TaW3Mo (space group Fmm2), (010)-oriented surface, d_slab = 9.0 Å by DFT-PBEsol -> work function 4.82 eV
TiO2 (titanium dioxide) (space group Pnma), (010)-oriented surface, d_slab = 7.5 Å by DFT-PBE -> ionization potential 7.71 eV [measured: TiO2 (phase not stated): ionisation energy 7.3 eV]
Pb6S3Se2Te (space group C2/m) by PET-MAD-S 1.6 (machine-learned potential) (remark: without LO-TO splitting) -> highest zone-center phonon frequency 188 cm⁻¹
VTiO4 (space group Cmmm), (010)-oriented surface, d_slab = 6.5 Å by DFT-PBEsol -> net magnetic moment 0.17 μB per atom
InGaNAs (space group P3m1), (11-20) surface, 7.5 Å film by DFT (r2SCAN) -> ionization potential 5.29 eV
mitrofanovite Pt3Te4, Te-site Cl (site 2 of 2), sublattice concentration 1/16 by DFT (LDA) (remark: doubtful: it includes the strain energy of another functional's geometry) -> substitution energy 0.03 eV
Na2CuF4 (space group P21/c), (010) surface, 13.8 Å film by DFT-PBEsol -> mean distance to the nearest neighbour 2.004 Å, distance between the film's outermost nuclei 12.70 Å, shortest distance between two atoms 1.899 Å
beta-lithium phosphate by DFT-PBEsol -> density 2.491 g/cm³, mean distance to the nearest neighbour 1.693 Å, lattice constant a 6.097 Å, lattice constant b 5.228 Å, lattice constant c 4.842 Å, mean distance from P to its 4 nearest neighbours 1.554 Å [measured: density 2.48 g/cm³ (lithiophosphate, X-ray), a = 6.13, c = 4.87 Å (powder X-ray diffraction, on the paper's own axes)]